{"formula": "ordered Sn1.5Ge1.5N4", "sg": "No. 174", "case": "neutral V_Sn center, 28-atom cell, from the pure elements", "xc": "DFT-PBEsol", "remark": "doubtful: it includes the strain energy of another functional's geometry", "ΔE_f [eV]": 7.5}
{"formula": "InSc2N3", "sg": "No. 71", "case": "(010) surface, 9.1 Å film", "xc": "DFT (LDA)", "computed bandgap [eV]": 1.1}
{"formula": "ordered Ta0.25Nb0.75N", "sg": "No. 44", "case": "(100) surface, 5.9 Å film", "xc": "DFT-r2SCAN", "vacuum work function [eV]": 4.2}
{"formula": "ZrSc5GaTe2", "sg": "No. 38", "xc": "PET-OMat-S (machine-learned potential)", "polycrystalline shear modulus in the Voigt-Reuss-Hill approximation [GPa]": 39.54, "Young's modulus (Voigt–Reuss–Hill average) [GPa]": 100.7, "maximum phonon frequency at Γ (simulation cell) [cm⁻¹]": 258.9, "mixing enthalpy with respect to P-62m Sc6GaTe2 and P-62m Zr6GaTe2 [meV per atom]": -3.637, "ν_VRH": 0.273, "longitudinal sound speed in the polycrystalline material [km/s]": 4.920}
{"formula": "ordered Zr0.4Ti0.6N", "sg": "No. 166", "case": "P_N center (site 3 of 3), 20% P", "xc": "DFT-PBEsol", "density of states within about 0.4 eV of the Fermi energy [states/eV per atom]": 0.443}
{"formula": "Mg3Zn3Te2Se4", "sg": "Cm", "xc": "AM05", "mean atomic volume [Å³ per atom]": 27}
{"formula": "Mg3Cu2Ag3", "sg": "No. 21", "xc": "DFT (LDA)", "computed bandgap [eV]": 0.0}
{"formula": "MoCoSi", "sg": "No. 216", "case": "(110) surface, 9.8 Å film", "xc": "DFT-PBEsol", "magnetization M [Bohr magnetons per atom]": 0.0}
{"formula": "Sr2TiSnO6", "sg": "No. 87", "xc": "DFT-PBE", "remark": "doubtful: the cell and its end members may not have kept one structure", "mixing enthalpy with respect to I4/mcm SrTiO3 and I4/mcm SrSnO3 [meV per atom]": 4.859}
{"formula": "AlBN2", "case": "free-standing 2D crystal", "xc": "DFT-HSE06", "IP [eV]": 6.1}
{"formula": "CdH2O2", "sg": "No. 164", "case": "free-standing 2D crystal, 1 layer", "xc": "HSE06@PBE", "CBM depth below vacuum [eV]": 1.8}
{"formula": "NbS", "sg": "P-6m2", "expt.": "volume = 15.55 Å³/atom (diffraction)", "xc": "DFT-r2SCAN", "mean atomic volume [Å³ per atom]": 16}
{"formula": "NbMoGe4", "sg": "Pmc21", "case": "Sn substituting for Ge (site 1 of 4), 6.25% Sn", "xc": "DFT-PBEsol", "density of states within about 0.4 eV of the Fermi energy [states/eV per atom]": 0.383}
{"formula": "KBa3", "sg": "No. 225", "xc": "LDA (VWN)", "computed bandgap [eV]": 0.0}
{"formula": "GeSi2N4", "sg": "P21/m", "case": "(010) surface, 4.4 Å film", "xc": "SevenNet-0 (machine-learned potential)", "surface energy per unit area [J/m²]": 2.4}
{"formula": "SnPbGe2F8", "sg": "No. 1", "xc": "rVV10", "mean atomic volume [Å³ per atom]": 16}
{"formula": "Zr3Al", "sg": "P63/mmc", "case": "(0001) surface, 5.0 Å film", "xc": "DFT-PBEsol", "density of states within about 0.2 eV of the Fermi energy [states/eV per atom]": 1.938}
{"formula": "ordered Sn0.2Ge0.8Te", "sg": "No. 8", "xc": "DFT-PBEsol", "heat of formation [eV per atom]": -0.1}
{"formula": "ordered Al0.5In0.5P", "sg": "No. 115", "xc": "PBE+D4", "polycrystalline shear modulus in the Voigt-Reuss-Hill approximation [GPa]": 38.37, "Young's modulus (Voigt–Reuss–Hill average) [GPa]": 98.74, "mixing enthalpy with respect to F-43m InP and F-43m AlP [meV per atom]": 12.56, "ν_VRH": 0.287, "longitudinal sound speed in the polycrystalline material [km/s]": 5.866, "polycrystalline shear wave velocity [km/s]": 3.207}
{"formula": "MnCoAlSi", "sg": "No. 216", "case": "As_Si center, 1 in 8", "xc": "DFT-PBEsol", "remark": "doubtful", "density of states within about 0.4 eV of the Fermi energy [states/eV per atom]": 0.607}
{"formula": "orthorhombic PtSi", "sg": "Pnma", "case": "(001) surface, 11.8 Å film", "xc": "rev-vdW-DF2", "density of states within about 0.2 eV of the Fermi energy [states/eV per atom]": 0.278}
{"formula": "NbTi3Si4", "sg": "No. 47", "case": "neutral Si_Ti center (site 2 of 3), 32-atom cell, from the pure elements", "xc": "DFT-PBEsol", "ΔE_f [eV]": 1.2}
{"formula": "γ-titanium monoaluminide", "sg": "No. 123", "case": "(110) surface, 6.0 Å film", "xc": "DFT-PBE", "vacuum work function [eV]": 4.0}
{"formula": "ordered Sn0.375Ge0.625S0.5Se0.5", "sg": "No. 6", "case": "free-standing 2D crystal, 1 layer", "xc": "DFT (LDA)", "remark": "doubtful", "IP [eV]": 5.1}